Calculated properties

sursassite Mn2Al3Si3O11(OH)3 | PBEsol, Reuss's bound at 300 K, on the crystal relaxed again in that | compression modulus: 131 GPa
zircon gadolinium vanadate | B3LYP | cell parameter a: 7.272 Å | cell parameter along the c axis: 6.390 Å [expt.: a = 7.211, c = 6.35 Å (zircon type, X-ray diffraction)]
tetragonal bismuth oxide bromide (P4/nmm), r2SCAN+rVV10 optimized structure | evGW0 | theoretical band gap: 3.68 eV [expt.: band gap = 2.6 eV (approximate value)]
gamma-titanium aluminide (P4/mmm) | PBE+D3 | compression modulus: 124 GPa [expt.: TiAl (γ, P4/mmm): bulk modulus = 111 GPa]
Li2ZnGe (F-43m) | vdW-DF-cx | theoretical band gap: 0.06 eV
Mn2SiO4 (Pnma) | r2SCAN+U | elastic stiffness c33: 254 GPa | elastic stiffness c44: 53.1 GPa | elastic stiffness c66: 43.0 GPa
LuCo3B2 (P6/mmm) | DFT-r2SCAN | ΔH_f: -0.44 eV atom⁻¹
EuIn2As2 (P6_3/mmc) | r2SCANh (remark: in its own antiferromagnetic order) | magnetic moment per atom: 0.00 Bohr magnetons per atom [expt.: saturation moment per atom = 1.4 μB (hexagonal, single crystal, in a saturating field, 5 K, SQUID magnetisation)]
In2BP3O12 (P63/m) | DFT-PBE | cell parameter a: 8.317 Å | cell parameter along the c axis: 7.899 Å [expt.: a = 8.17, c = 7.737 Å (293 K, diffraction)]
NaSb (P2_1/c) | vdW-DF-cx | cell parameter a: 6.743 Å | unit-cell edge length b: 6.368 Å | cell parameter along the c axis: 12.409 Å | unit-cell angle β: 117.04 degrees [expt.: a = 6.8, b = 6.34, c = 12.48 Å (experimental cell quoted from Crystal Structures 1, on the paper's own axes)]
hcp cobalt (P6_3/mmc) | r2SCAN0 | Debye temp.: 479 K [expt.: Debye temperature = 443 K (0 to 4.5 K, calorimetric)]
beta-brass (CuZn) | optB86b-vdW | compression modulus: 125 GPa [expt.: bulk modulus = 116.2 GPa (298 K, adiabatic)]
Dy4GaSbS9 (Aea2) | vdW-DF2 | average volume per atom: 24.0 Å3/atom [expt.: volume = 21.73 Å³/atom (293 K, diffraction)]
KAsSe2 (Cc), r2SCAN+rVV10 optimized structure | B3LYP | theoretical direct band gap: 2.78 eV
MnGeAs2 (I-42d) | DFT-r2SCAN | crystal cohesive energy: 3.40 eV atom⁻¹
monoclinic double perovskite Sr2InNbO6 | RPBE | average volume per atom: 14.2 Å3/atom [expt.: volume = 13.35 Å³/atom (diffraction)]
Ba5In4Te4S7 (Imm2) | DFT-HSE06 | average volume per atom: 32.2 Å3/atom [expt.: volume = 31.43 Å³/atom (293 K, diffraction)]
B1 lanthanum monosulfide | DFT-r2SCAN | rigidity modulus μ of the isotropic aggregate: 41.4 GPa | elastic stiffness c12: 26.7 GPa | elastic stiffness c13: 26.7 GPa
zinc-blende aluminum nitride | r2SCAN+rVV10 (remark: without LO-TO splitting) | top zone-centre optical mode: 667 cm⁻¹ [expt.: AlN (F-43m): highest zone-centre phonon = 646 cm⁻¹ (film, infrared spectroscopic ellipsometry)]
RbCaF3 (Pm-3m) | r2SCAN0 | compression modulus: 57 GPa [expt.: bulk modulus = 50.33 GPa (cubic perovskite, 298 K, adiabatic, from single-crystal elastic constants, ultrasonic pulse)]
Cs2Ag2TiS4 (P4_2/mcm) | r2SCAN-L | average volume per atom: 28.2 Å3/atom [expt.: volume = 27.35 Å³/atom (153 K, diffraction)]
zirconium trisulfide (P2_1/m) | PBE+D3 (remark: the highest polar mode's) | transverse optical phonon frequency at the Γ point: 510 cm⁻¹
B2 zirconium cobalt | vdW-DF2 | ΔH_f: -0.37 eV atom⁻¹ [expt.: formation enthalpy = -71.6 kJ/mol (298 K, direct synthesis calorimetry)]
ErAu2 (I4/mmm) | HSEsol | average volume per atom: 19.6 Å3/atom [expt.: volume = 19.94 Å³/atom (diffraction)]
NbNi3 (Pmmn) | PET-OMATPES (a learned potential that was trained on r2SCAN), at its own relaxed structure and not DFT's | average volume per atom: 12.1 Å3/atom [expt.: volume = 12.44 Å³/atom (diffraction)]
LaNi (Cmcm) | rev-vdW-DF2 | average volume per atom: 22.4 Å3/atom
α-V2O5 (Pmmn) | r2SCAN+D3 | ΔH_f: -2.45 eV atom⁻¹ [expt.: formation enthalpy = -1551 kJ/mol (powder, 298 K, standard enthalpy quoted from the CRC Handbook)]
Ag2WO4 (Pnn2) | DFT-PBEsol | average volume per atom: 13.3 Å3/atom
Cs2CuNbSe4 (Fddd) | r2SCAN0 | average volume per atom: 34.4 Å3/atom [expt.: volume = 33.39 Å³/atom (293 K, diffraction)]
layered perovskite distrontium ruthenate | PBE0 | ΔH_f: -2.21 eV atom⁻¹
CaTe2O5 (P2_1/c) | r2SCAN+D3 (remark: of the electrons alone, at long wavelengths) | index of refraction: 1.91 | optical birefringence: 0.163
fluorite-type lead(II) fluoride | DFT-HSE06 (remark: of the electrons alone, at long wavelengths) | index of refraction: 1.74 | optical birefringence: 0.000 [expt.: refractive index = 1.7611 (at 632.8 nm, 293 K, prism refractometer)]